{"formula": "ordered W0.5Mo0.5Si2", "case": "film with its surfaces parallel to the (100) planes, ~8 Å slab cut parallel to {001} of the tetragonal parent structure, with As occupying the outermost Si sites", "xc": "RPBE", "electron work function [eV]": 4.66}
{"formula": "Pd2Si", "sg": "P31m", "case": "zinc-on-palladium substitution (Zn_Pd) (4-fold site), 1-in-18 replacement", "xc": "PBEsol", "electronic density of states near the Fermi level (within about 0.4 eV) [states/eV per atom]": 0.160}
{"formula": "ordered Sn0.25Ge0.125Si0.625", "sg": "Cm", "case": "neutral vacancy on the tin sublattice (V_Sn) (site 3 of 4), simulation box of 48 atoms", "xc": "AM05", "remark": "doubtful", "total spin magnetic moment of the cell [Bohr magnetons]": 0.253, "maximum spin magnetic moment on a single atom [Bohr magnetons]": 0.050}
{"formula": "Sc2InN3", "case": "film with its surfaces parallel to the (001) planes, ≈10-Å-thick layer, film plane {110} in the underlying cubic frame, outermost Sc exchanged for Al", "xc": "HSE06", "E_vac − E_VBM [eV]": 5.46}
{"formula": "ordered In0.5Al0.5Sb", "sg": "P-4m2", "xc": "LDA", "elastic stiffness c44 [GPa]": 34.43, "Poisson's ratio (Hill)": 0.277, "longitudinal wave velocity of the polycrystalline aggregate [km/s]": 4.114, "speed of sound (shear waves, polycrystal) [km/s]": 2.283, "Debye temperature from elastic constants [K]": 241.3}
{"formula": "ordered Hf0.2Ti0.2Zr0.6N", "sg": "Imm2", "xc": "LDA", "remark": "doubtful: it includes the strain energy of another functional's geometry", "mixing enthalpy with respect to Immm Hf2Zr3N5 and Immm Ti2Zr3N5 [meV/atom]": 4.325}
{"formula": "Al4PAs2Sb", "sg": "Pmm2", "case": "Se substituting for P, 1 in 4", "xc": "PBEsol", "unit-cell parameter a [angstrom]": 4.100, "b [angstrom]": 8.172, "cell length c [angstrom]": 5.688, "average bond length at the dopant site (4 nearest neighbors) [angstrom]": 2.556, "change in cell volume per atom [%]": 0.545}
{"formula": "tetragonal HfO2", "xc": "PET-OMat-S (machine-learned potential)", "atomic volume [Å³ per atom]": 11.2, "observed": "HfO2 (P21/c): volume = 11.53 Å³/atom (diffraction)"}
{"formula": "ordered ZrS1.5Se0.5", "sg": "P3m1", "case": "neutral selenium-on-sulfur antisite defect (Se_S) (site 2 of 3), 24-atom supercell, elemental reference states", "xc": "PBE+D3(BJ)", "ΔE_f [eV]": 0.36}
{"formula": "Al", "sg": "Fm-3m", "case": "(110) surface, thickness t = 4.3 Å", "xc": "PET-OMat-S (machine-learned potential)", "surface formation energy [J m⁻²]": 0.97, "observed": "Al (Fm-3m): mean surface energy = 1.14 J/m² (in ultra high vacuum or helium)"}
{"formula": "ordered Zr0.25Ti0.75O2", "sg": "P1", "case": "neutral vacancy on the oxygen sublattice (V_O) (site 8 of 8), simulation box of 24 atoms", "xc": "PBE", "maximum change in position of a host atom [angstrom]": 0.350}
{"formula": "MoSi2-type Hf2Cu", "sg": "I4/mmm", "case": "neutral hafnium-on-copper antisite defect (Hf_Cu), simulation box of 27 atoms", "xc": "PBEsol", "electronic density of states near the Fermi level (within about 0.4 eV) [states/eV per atom]": 0.800}